Calculated properties

Crystal; Space group; Case; observed; Theory; Remark; Computed smallest direct gap [eV]
AlBAs2; #160; -; -; r²SCAN; -; 0.870
Zn8S7Se; P3m1; -; -; HSE06@PBE; -; 2.508
GaAlSb2; #115; +1% uniaxial strain parallel to [110]; -; WC; -; 0.226
Ga3AlO6; #8; -; Al0.5Ga1.5O3 (alloy, monoclinic beta, C2/m): band gap 5.15 eV (film, XPS energy loss onset); HSE06@PBE; -; 4.512
Ge3Si3N8; Pm; -1.5% biaxial strain in the (100) plane, other dimensions held; -; DFT-LDA; -; 3.731
2H-SnS2; P-3m1; -; smallest direct gap 2.88 eV (CdI2 type, single crystal, forbidden direct transitions, optical absorption); GW (G0W0 from LDA); -; 2.537
zinc tungstate; -; 2D sheet, biaxial in-plane strain ε = -1%; -; HSE; -; 5.329
lutetia; #164; same cell size and shape as La2O3; unstrained Lu2O3 (cubic, Ia-3): band gap 5.8 eV; GGA-PBEsol; -; 2.592
tin monoxide; #36; -; SnO (P4/nmm): smallest direct gap 2.27 eV; HSE06@PBE; -; 2.384
BaSrHf2O6; #123; at a pressure of 10 GPa; -; GGA-PBE; -; 4.080
TlGaTi2S6; #25; -; -; SCAN; -; 0.709
Ge3Si; Cm; -1.5% biaxial strain in the (001) plane; -; HSE06@PBE; -; 0.870
parascandolaite (potassium magnesium fluoride); -; +1% (001) biaxial strain; -; HSE06@PBE; -; 9.702
In2TeSe; #186; -; -; DFT-LDA; doubtful: the gap is so narrow that the bands may be crossed or inverted; 0.059
GaAl2N3; #8; 50% unlike-species pairs, Cm ordering; GaAl2N3 (alloy, P63mc): band gap 4.87 eV (film, optical transmittance and reflectance); HSE06@PBE; -; 4.706
TiPtSi; #216; -2.4% (001) biaxial strain; -; revPBE; -; 1.546